DFT results

[HSE06] Sn2Pb2Se2STe (space group Cm): energy of formation = -0.44 eV/atom
[rev-vdW-DF2] VPd2Pt (space group P4/mmm): net moment = 0.30 μB/atom
[PBEsol] RuVGe (space group P-6m2): phonon-limited resistivity at 300 K = 42.7 μΩ cm
[r2SCAN+rVV10] CuCo2Nb3 (space group P-3m1), -1% uniaxial strain parallel to [11-20]: density of states within about 0.2 eV of the Fermi level = 0.795 states/eV per atom, energy relative to the unstrained cell = 0.913 meV/atom, uniaxial stress, positive in tension = -2.101 GPa
[r2SCAN+SOC] RuTa2 (space group P-3m1): theoretical band gap = 0.00 eV
[BEEF-vdW] Zr2Pd (space group I4/mcm) (remark: without LO-TO splitting): top optical phonon = 230 cm-1
[LDA (VWN)] ZnSc2Zr3 (space group P4/mmm): density of states within about 0.2 eV of the Fermi level = 1.220 states/eV per atom
[PBEsol+D3] N (space group P63/mmc) (remark: doubtful: it relaxed to a cell whose proportions differ from the given one's by over 8%): theoretical smallest direct gap = 7.018 eV; vs experiment: N2 (Pa-3): optical gap 8.5 eV (film, 6 K, VUV absorption)
[r²SCAN] In2Ni3PdZr2 (space group P-4m2): energy of formation = -0.50 eV/atom
[LDA] AlCu2Pt (space group P2/m): volume = 12.7 Å³/atom
[vdW-DF3-opt2] Zn3BeSeTe3 (space group Pmm2): energy of formation = -0.44 eV/atom
[HSE06] ScP2 (space group P6/mmm): theoretical band gap = 0.00 eV
[r2SCAN+D3(BJ)] Ag4Cu2Ga (space group I4/mmm): density of states within about 0.2 eV of the Fermi level = 0.258 states/eV per atom
[r²SCAN] BaFr2Cl4 (space group I4/mmm): theoretical band gap = 5.01 eV
[r²SCAN] AgLiTe (space group P-6m2): volume = 26.0 Å³/atom
[PBEsol] InMn2CuS4 (space group I-42m) (remark: without LO-TO splitting): top optical phonon = 333 cm-1
[TPSSh] Ca3N2 (space group P-3m1), (10-10) biaxial strain, ε = +2.4%: volume = 17.8 Å³/atom
[r²SCAN] B3N2P (space group C222): lattice constant a = 3.964 Å, lattice constant b = 11.84 Å, lattice constant c = 3.962 Å, density = 3.265 g/cm³, mean distance to the nearest neighbour = 1.677 Å, shortest distance from B to its first shell of neighbours = 1.631 Å
[PET-MAD-S 1.6 (machine-learned potential)] SiC (space group Pmm2): mean lattice thermal conductivity at 300 K = 204.5 W/(m K), mean lattice thermal conductivity at 300 K with a single isotope of each element = 219.1 W/(m K); vs experiment: SiC (6H, P63mc): thermal conductivity 4.9 W/(cm K) (293 K, doping 1e17 cm-3)
[r²SCAN] Sn2AuPd2 (space group P3m1), at a pressure of 3 GPa: volume = 19.1 Å³/atom
[WC] Al2BeSe4 (space group I-4) (remark: doubtful: it includes the strain energy of another functional's geometry): energy of formation = -0.83 eV/atom
[PBEsol] Zn4SSe3 (space group Cm), -1.5% biaxial strain in the (001) plane: lowest optical phonon at the zone centre (negative if imaginary) = 52.22 cm⁻¹, mean electronic relative permittivity = 7.074, long-wavelength refractive index (mean over directions) = 2.660
[PET-MAD-S 1.6+D3(BJ) (machine-learned potential)] ordered AuBr0.5I0.5 (space group P-42_1m), -0.5% uniaxial strain parallel to [110]: lowest optical phonon at the zone centre (negative if imaginary) = 21.09 cm⁻¹
[GW (G0W0@r2SCAN)] chalcopyrite ZnSiAs2: theoretical smallest direct gap = 1.676 eV; vs experiment: smallest direct gap 2.12 eV (chalcopyrite, 300 K, A transition, pseudodirect material)
[r²SCAN] AlAu6Ta (space group P4/mmm), with the lattice vectors of TaPt6Al (remark: without LO-TO splitting): top optical phonon = 258 cm-1
[PET-OMat-S (machine-learned potential)] tetragonal YC2 (space group I4/mmm), +1% biaxial strain in the (001) plane: lowest optical phonon at the zone centre (negative if imaginary) = 301.0 cm⁻¹
[HSE06] VNbCa3O8 (space group Cm) (remark: doubtful: the cell and its end members may not have kept one structure): energy of mixing from Ca3V2O8 and Ca3Nb2O8 in the C2/m structure = 11.46 meV/atom
[HSE06] Ta4GeSiN2 (space group P-6m2), with the lattice vectors of V4GeSiN2: density of states within about 0.2 eV of the Fermi level = 0.446 states/eV per atom
[PBEsol] SnCu2Te3 (space group Imm2), (010) biaxial strain, ε = +2%: lowest optical phonon at the zone centre (negative if imaginary) = 46.92 cm⁻¹
[r2SCAN+SOC] La2AsTe (space group R-3m), (11-20) biaxial strain, ε = +1%: volume = 32.3 Å³/atom
[LDA] Ru2YMg2 (space group I4/mmm) (remark: doubtful): volume = 18.8 Å³/atom
[r²SCAN] HfV3CN3 (space group I4mm): volume = 9.6 Å³/atom